compound	space group	experiment	theory	remark	enthalpy of formation [eV/atom]
LiPbNO	No. 160	-	SevenNet-l3i5 (machine-learned potential)	-	-0.40
CaMg3H4N4	No. 3	-	MACE-MPA-0 (machine-learned potential)	-	-0.66
ZnY4Se7	Cm	-	r²SCAN	-	-1.89
MgY2GeO6	No. 148	-	PBEsol	-	-2.96
orthorhombic CaCl2	No. 58	formation enthalpy -795.4 kJ/mol (quoted from a thermochemical compilation)	PBEsol	-	-2.44
Ca2H2O2ClBr	No. 156	-	SevenNet-0 (machine-learned potential)	-	-2.14
Co2Ir	P-6m2	-	LDA	not the ground state; doubtful: it includes the strain energy of another functional's geometry	0.08
Zr3Cu4Ge2	No. 189	-	r2SCAN+D3(BJ)	-	-0.55
La2AuAl7	P-4m2	-	SCAN	-	-0.59
wolframite-type ScTaO4	-	-	TPSS	doubtful: it includes the strain energy of another functional's geometry	-3.22
In4NP2As	Cm	-	optB88-vdW	doubtful: it includes the strain energy of another functional's geometry	-0.07
Au2CdSiSeTe3	Cm	-	SevenNet-l3i5 (machine-learned potential)	-	-0.18
Ba2CoSn	R3m	-	r2SCAN+rVV10	-	-0.21
CdAu2Ag6Zn3	No. 12	-	r²SCAN	-	-0.06
BaTiNb2O8	No. 164	-	MS0	doubtful: it includes the strain energy of another functional's geometry	-3.07
SrCaSSe	No. 160	-	RPA@r2SCAN	-	-2.42